First-principles data

Calculations on BiTlS2 in P63/mmc, hexagonal with LDA yield a bulk elastic modulus of 52 GPa. Experimentally, BiTlS2 (R-3m) has a bulk modulus of 37.6 GPa.
Calculations on ScInAl2N4 in Pm with PET-OMat-S (machine-learned potential) yield a bulk elastic modulus of 151 GPa.
With LDA, we obtain for CoLi2GeO4 in P2/m, monoclinic a magnetization M of 0.4 Bohr magnetons per atom.
With PBEsol, we obtain for Mo2TaZr2Hf in Imm2, orthorhombic a density of states N(E) averaged over approximately EF ± 0.2 eV of 1.070 states/eV per atom.
With PBE, we obtain for Co2HfGeSi4 in Pm, monoclinic a density of states N(E) averaged over approximately EF ± 0.2 eV of 0.446 states/eV per atom.
Calculations on GeSiN2O in Cc, monoclinic (+1.5% biaxial strain in the (100) plane, other dimensions held) with PBE0@PBE yield a calculated electronic band gap of 5.7 eV.
With PBE, we obtain for Al2Ga2BP5 in R3m, rhombohedral (-4.5% uniaxial strain along [11-20], other dimensions held) (remark: doubtful) an electron effective mass m* of 0.41 m0.
Calculations on one-dimensional long-period superstructure PdCu3 in P4/mmm with WC yield a calculated electronic band gap of 0.0 eV. In the lab, PdCu3 (Fm-3m) shows a band gap of 0 eV (a metal, no gap).
With PBEsol, we obtain for W2MoCrN4 in Cm (+0.75% biaxial strain in the (100) plane) (remark: doubtful) a density of states N(E) averaged over approximately EF ± 0.2 eV of 0.510 states/eV per atom.
With PBE, we obtain for Al2Fe20MgB6 in Fm-3m, cubic a maximum local spin moment of 2.160 μB.
Calculations on InBN2 in P3m1, trigonal (at 4 GPa) with PBE yield a calculated electronic band gap of 0.8 eV.
With GFN1-xTB (tight binding), we obtain for AlB5N6 in R32, rhombohedral (-0.8% uniaxial strain along [11-20]) (remark: doubtful: it relaxed to a cell whose proportions differ from the given one's by over 8%) a calculated electronic band gap of 2.4 eV.
With PBE, we obtain for TaFeBa2O6 in P4/mmm, tetragonal (+1.5% biaxial strain in the (001) plane) (remark: not the ground state) a magnetization M of 0.4 Bohr magnetons per atom.
Calculations on ZrAl2MgO6 in Imm2, orthorhombic with HSE06@PBE yield a calculated minimum vertical band gap of 5.662 eV.
With rSCAN, we obtain for CuSbH4 in Cmmm a N(EF) of 0.186 states/eV per atom.
Calculations on NaGdO2 in I41/amd (+3% biaxial strain in the (001) plane, other dimensions held) with r²SCAN yield a maximum local spin moment of 6.871 μB.
With r²SCAN, we obtain for K3NiCrO4 in Cmcm a maximum local spin moment of 2.960 μB.
Calculations on Al2YScN4 in P-42m, tetragonal with PBEsol yield a ρ of 3.872 g/cm3, a ⟨dNN⟩ of 1.997 Å, an a-axis length of 4.699 Å, a unit cell dimension c of 4.737 Å and an average distance from the Y site to its 4 nearest neighbors of 2.194 Å.
With PBEsol, we obtain for SiSn in P63mc a modulus of rigidity (Hill average) of 38.38 GPa, a Hill Young's modulus EH of 95.38 GPa, a C11 of 119.0 GPa, a C12 of 38.08 GPa, a C13 of 26.36 GPa and a C33 of 136.7 GPa.
Calculations on a sheet of Hf2Zr3S10 (+1.2% biaxial strain in its plane) with HSE06@PBE yield a calculated minimum vertical band gap of 2.394 eV.
With MACE-MPA-0 (machine-learned potential), we obtain for EuHfO2S in P4/mmm a modulus of rigidity (Hill average) of 51.75 GPa, a Hill Young's modulus EH of 132.4 GPa, a C11 of 275.5 GPa, a C12 of 93.19 GPa, a C13 of 35.85 GPa and a C33 of 117.8 GPa.
Calculations on Pb3V in Pm-3n, cubic with PBEsol yield a formation enthalpy of 0.5 eV/atom.
Calculations on TaTiS2Te2 in P-6m2, hexagonal (at 1 GPa) with r²SCAN+rVV10 yield a density of states N(E) averaged over approximately EF ± 0.2 eV of 0.708 states/eV per atom.
Calculations on a 2D slab of Sb4S3Se3 with PW91 yield a calculated electronic band gap of 0.5 eV.
With PBEsol, we obtain for a sheet of ZrSn2PtSe8 (+2.25% biaxial strain in its plane) a strain energy Es of 8.379 meV/atom and an average in-plane stress (tensile positive) of 1.500 N/m.
With WC, we obtain for HfZrO4 in P-4m2 (+1% biaxial strain in the (001) plane) a strain energy Es of 3.737 meV/atom and a mean in-plane stress σ∥ (positive = tensile) of 5.679 GPa.
Calculations on Al2YLaO6 in I-42m, tetragonal (+1.6% biaxial strain in the (001) plane) with PBEsol yield a strain energy Es of 5.277 meV/atom and a mean in-plane stress σ∥ (positive = tensile) of 5.200 GPa.
With LDA, we obtain for Co2Sr3O5Cl2 in I4/mmm, tetragonal (remark: doubtful) a maximum local spin moment of 1.339 μB.
With HSE06@PBE, we obtain for Ge2InSbTe5 in Cm (+4.5% biaxial strain in the (100) plane) a calculated minimum vertical band gap of 0.586 eV.
With AM05, we obtain for AlIn3P2As2 in Cm, monoclinic (+4.5% biaxial strain in the (100) plane) a calculated minimum vertical band gap of 0.288 eV.
Calculations on BeZnS2 in P3m1 (+3% biaxial strain in the (0001) plane, other dimensions held) with GW (G0W0 from PBE) yield a calculated electronic band gap of 4.3 eV.
Calculations on CuBiSeO in P4/nmm, tetragonal (+0.8% uniaxial strain along [100]) with AM05 yield a calculated minimum vertical band gap of 0.196 eV.